Simulation summary

Co2FeSi in Fm-3m | PBEsol | largest on-site spin moment 2.649 μ_B [observed: ordered moment 2.6 μB (L2_1 full Heusler, for Fe, 300 K, XMCD at L2)]
LaYTa2O8 in P2, Cl_O (site 1 of 4), x_Cl = 12.5% | PBE (remark: doubtful) | largest on-site spin moment 0.598 μ_B
CdMnS2 in Pmn2_1, (100) surface plane, 8.2 Å thin film | PBE | largest on-site spin moment 4.069 μ_B
NaCrSSe in R3m, (11-20) surface plane, 7.4 Å thin film | PBE | largest on-site spin moment 2.743 μ_B
RuCoAl in I4mm, (100) surface plane, 4.3 Å thin film | PBEsol | largest on-site spin moment 1.433 μ_B
shandite-type Co3Sn2S2 | PBE | largest on-site spin moment 0.361 μ_B [observed: ordered moment 0.33 μB (rhombohedral shandite, single crystal, for Co, 10 K, SQUID hysteresis loop)]
ramsdellite MnO2 in Pnma | PBE (remark: not the ground state) | largest on-site spin moment 2.744 μ_B [observed: MnO2 (P42/mnm): ordered moment 2.34 μB (for Mn)]
olivine LiFeAsO4 in Pnma | WC (remark: not the ground state) | largest on-site spin moment 3.501 μ_B
Ga6P5As in Cm, neutral V_Ga (site 6 of 6), 36 atoms per supercell | HSE03 | largest on-site spin moment 0.105 μ_B
Y3SiF5 in P-62m, neutral V_Y, 27 atoms per supercell | LDA | largest on-site spin moment 0.246 μ_B
Al5GaN6 in P31m, Cd_Al (site 2 of 2), x_Cd = 20% | r2SCAN+rVV10 | largest on-site spin moment 0.184 μ_B
BaNiSe2 in R-3m | PBE | largest on-site spin moment 1.205 μ_B